Computed values

GeAs₂ (Pbam) was studied in r²SCAN+D4, where its mean atomic volume equals 24.2 Å3/atom.
Within DFT-r2SCAN, NbNi₂ (Fd3̄m) is found to have a mean atomic volume of 12.8 Å3/atom.
Zr2CuSb3 (P21/m) was studied in r²SCAN+rVV10, where its mean atomic volume equals 22.3 Å3/atom. In experiments on Zr2CuSb3 (P-4m2), the volume is 22.51 Å³/atom (diffraction).
Within DFT-r2SCAN, AgAl₅Se₈ (F4̄3m) is found to have a mean atomic volume of 21.9 Å3/atom.
Pb2CoWO6 (C2/m) was studied in r²SCAN+U, where its mean atomic volume equals 12.8 Å3/atom.
Ac3InS6 (Cmc21) was studied in r²SCAN+rVV10, where its mean atomic volume equals 29.1 Å3/atom.
La₅HgTe₄ (I4/m) was studied in r²SCAN+rVV10, where its mean atomic volume equals 33.6 Å3/atom.
Within DFT-r2SCAN, ScCuGe (P63mc) is found to have a mean atomic volume of 16.3 Å3/atom.
HoMo₆Se₈ (R3̄) was studied in DFT-r2SCAN, where its mean atomic volume equals 20.5 Å3/atom.
pyrochlore Gd₂Mo₂O₇ was studied in DFT-r2SCAN, where its mean atomic volume equals 12.6 Å3/atom.
Hf5Ge2Sb2 (Cmce) was studied in DFT-r2SCAN, where its mean atomic volume equals 20.6 Å3/atom.
ThNi₅Si₃ (Cmcm) was studied in DFT-r2SCAN, where its mean atomic volume equals 13.7 Å3/atom.
Within DFT-r2SCAN, La₁₆Si₂₃CO₇₂ (Cm) is found to have a mean atomic volume of 14.3 Å3/atom.
K₄(CO₃)₂·3H₂O (C2/c) was studied in DFT-r2SCAN, where its mean atomic volume equals 11.8 Å3/atom.
Within DFT-r2SCAN, Zr₁₀Sb₇ (Pmma) (no spin) is found to have a mean atomic volume of 22.4 Å3/atom.
Within r²SCAN+rVV10, Ca(SCN)₂ (C2/c) is found to have a mean atomic volume of 16.8 Å3/atom. Experimentally, it has a volume of 17.37 Å³/atom (diffraction).
Pb₃TiO₅ (P1) was studied in DFT-r2SCAN, where its mean atomic volume equals 18.8 Å3/atom.
Within DFT-r2SCAN, LiSrBS3 (Pnma) is found to have a mean atomic volume of 20.3 Å3/atom. Measurements on it find a volume of 20.16 Å³/atom (diffraction).
cubic PbZrO₃ (Pm3̄m) was studied in r²SCANh, where its mean atomic volume equals 14.3 Å3/atom. As measured, PbZrO3 (Pbam) has a volume of 14.25 Å³/atom (300 K, diffraction).
Within DFT-r2SCAN, Cu₆₃Sn (Fm3̄m) is found to have a mean atomic volume of 11.6 Å3/atom.
Zr₂CO (R3̄m) was studied in DFT-r2SCAN, where its mean atomic volume equals 12.7 Å3/atom.
In₃₁ZrTe₁₆S₃₂ (Cm) was studied in r²SCAN+rVV10, where its mean atomic volume equals 31.0 Å3/atom.
Within DFT-r2SCAN, YPaTc2 (Fm-3m) is found to have a mean atomic volume of 19.9 Å3/atom.
CuHgInTe3 (I-42d) was studied in DFT-HSE06, where its mean atomic volume equals 32.1 Å3/atom.